DFT results

[DFT (PBE)] VSe2 (vanadium diselenide), sheet (remark: doubtful: the average over energy may be far from the value at the Fermi level itself, and can even change the other way): spin polarisation in the vicinity of the Fermi level = 7.57 %
[r2SCAN meta-GGA] Al6C3N2 (R-3m, No. 166), neutral vacant C site (Va_C) (4-fold site), supercell size: 33 atoms (remark: doubtful): net spin magnetization integrated over the cell = 0.375 μB, maximum site-projected spin moment = 0.054 μB
[SevenNet-l3i5 (machine-learned potential)] Sn2CGe (P3m1, No. 156), (11-20) surface plane, 7.9 Å thick layer: γ_surf = 0.44 J m-2
[HSE06@PBE] SnOS (P2_13, No. 198): calculated bandgap = 0.90 eV
[WC] ordered Al0.75In0.25P (P-43m, No. 215): transverse acoustic velocity vT in polycrystalline form = 3.691 km/s, Debye characteristic temperature from elastic data = 437.6 K
[DFT (PBE)] fluorite-type cobalt disilicide (Fm-3m, No. 225), (111) surface plane, 18.6 Å thick layer: DOS at EF = 0.504 states/eV per atom
[r2SCAN meta-GGA] WS2 (tungsten disulfide) (P6_3/mmc, No. 194), sheet, 1-layer-thick film (remark: doubtful: it includes the strain energy of another functional's geometry): ΔEf = -0.90 eV atom⁻¹
[HSE06 hybrid DFT] ordered AlSe0.75S0.25 (P3m1, No. 156), As substitutional on S (As_S), 25% As-doped: calculated widest DOS gap near the Fermi level EF = 0.944 eV, calculated energy gap between occupied and unoccupied states = 0.047 eV, maximum site-projected spin moment = 0.230 μB
[DFT-LDA] yttrium gallium aluminum nitride (YGaAl2N4) (P3m1, No. 156), neutral vacant N site (Va_N) (next to 1 Al), supercell size: 32 atoms: net spin magnetization integrated over the cell = 1 μB, maximum site-projected spin moment = 0.093 μB
[DFT (PBEsol)] Pb6S5Se (C2/m, No. 12), (010) surface plane, 18.9 Å thick layer: γ_surf = 0.47 J m-2
[DFT (PBEsol)] B2NP (R3m), neutral B-on-N antisite, 28-atom cell, from the pure elements: formation energy E_f = 2.12 eV
[DFT (PBE)] CaAg intermetallic (Cmcm, No. 63), (100) surface plane, 6.2 Å thick layer: mean distance to the closest neighbouring atom = 3.011 Å, separation of the film's two opposite outermost atomic planes = 4.112 Å, shortest interatomic distance d_min = 2.871 Å
[PET-OMAD-S (machine-learned potential)] cuprostibite (dicopper antimonide): mean atomic volume = 15.8 Å3/atom; vs expt.: volume 16.28 Å³/atom (diffraction)
[DFT (PBE)] karrooite (magnesium dititanate) (Cmcm, No. 63), neutral vacant O site (Va_O) (next to 2 Mg and 2 Ti), supercell size: 48 atoms: average nearest-neighbor outward relaxation at the defect site = 0.255 Å, largest displacement of a host atom = 0.287 Å
[DFT (PBEsol)] Ni (nickel) (Fm-3m, No. 225), (111) surface plane, 14.0 Å thick layer: total magnetic moment per atom = 0.62 μ_B/atom
[DFT (PBE)] Ge5STe4 (Cm), (010) surface, 8.1 Å film: calculated bandgap = 0.59 eV